First-principles data

## CsRbSnI6 in #131
MACE-MPA-0 (machine-learned potential) results
volume: 47.2 Å³ per atom

## ScAl4BN6 in #156
MACE-MPA-0 (machine-learned potential) results
formation energy: -1.21 eV per atom

## osbornite (titanium(III) nitride)
CHGNet 0.3.0 (machine-learned potential) results
volume: 9.6 Å³ per atom
experimental value: volume 9.51 Å³/atom (diffraction)

## Pb2CdTe3 in #164
PBE results
lowest optical phonon at the zone centre (negative if imaginary): 29.38 cm⁻¹